DFT results

With PBE, we obtain for the potassium copper antimonide K2CuSb in Cmcm, orthorhombic a volume of 33 Å³ per atom. With r2SCAN, we obtain for the cesium chromium fluoride CsCr2F6 in C2, monoclinic a volume of 18 Å³ per atom. Calculations on Rb2FeO3 in C2/c with r²SCAN+U yield a volume of 17 Å³ per atom. With r2SCAN, we obtain for MgPdAl2 in Cmcm a volume of 17 Å³ per atom. With r²SCAN+D4, we obtain for β-O3Te a volume of 11 Å³ per atom. Measurements on it find a volume of 11.27 Å³/atom (diffraction). With r²SCAN+U, we obtain for the potassium vanadium fluoride K2VF4 in I4/mmm, tetragonal a volume of 16 Å³ per atom. With r²SCAN+rVV10, we obtain for OSe3Zr2 in P21/m, monoclinic a volume of 20 Å³ per atom. Calculations on the sodium silver bismuth telluride NaAgBi2Te4 in Imma, orthorhombic with r²SCAN+rVV10 yield a volume of 30 Å³ per atom. Calculations on Fe2CoZnC in P4/mmm with PBE yield a volume of 11 Å³ per atom. Calculations on the barium copper telluride BaCu2Te2 in Pnma, orthorhombic with r2SCAN yield a volume of 26 Å³ per atom. With r²SCAN+rVV10, we obtain for the mercury oxide HgO in P3112, trigonal a volume of 17 Å³ per atom. In the lab, HgO (Imm2) shows a volume of 16.13 Å³/atom (diffraction). Calculations on the rubidium barium chromium iodide Rb2BaCrI6 in P-1, triclinic with r²SCAN+rVV10 yield a volume of 42 Å³ per atom.